Simulation summary

formula; symmetry; case; functional; remark; ω_max(Γ) [cm⁻¹]; experimental value
InGaPAs; P3m1; -1.6% biaxial strain in the (0001) plane; GFN1-xTB (tight binding); without LO-TO splitting; 326; -
ZrSiN2O; Cc; -; SevenNet-0+D3(BJ) (machine-learned potential); without LO-TO splitting; 989; -
sphalerite (ZnS); -; -; r2SCAN; without LO-TO splitting; 276; highest zone-centre phonon = 276.9 cm⁻¹ (inelastic neutron scattering at room temperature)
R8 Si; R-3; external pressure of 2.5 GPa; PET-OMAD-S (machine-learned potential); without LO-TO splitting; 509; Si (Fd-3m) at ambient pressure: highest zone-centre phonon = 520 cm⁻¹ (Raman scattering)
CaPd2As2; I4/mmm; +1% biaxial strain in the (001) plane; SevenNet-l3i5 (machine-learned potential); without LO-TO splitting; 237; -
2H-WSe2; P63/mmc; -; rVV10; without LO-TO splitting; 289; highest zone-centre phonon = 310 cm⁻¹ (resonant Raman scattering)
MoS2; -; free-standing 2D crystal, lattice fixed to that of MoSe2; MS2; without LO-TO splitting; 460; -
NiBi2HfO6; R3; -; MACE-MPA-0 (machine-learned potential); without LO-TO splitting; 659; -
Sr2ZrTiO6; Pmm2; -; PBE; without LO-TO splitting; 736; -
IrPt; R-3m; -; r2SCAN; without LO-TO splitting; 199; -
rhombohedral Bi2Se3; R-3m; +1.6% biaxial strain in the (0001) plane, other dimensions held; PBE+D3(BJ); without LO-TO splitting; 172; unstrained Bi2Se3 (rhombohedral alpha, R-3m): highest zone-centre phonon = 172 cm⁻¹ (single crystal, Raman spectroscopy)
YI3; P-31m; -; PBE+D3(BJ); without LO-TO splitting; 190; -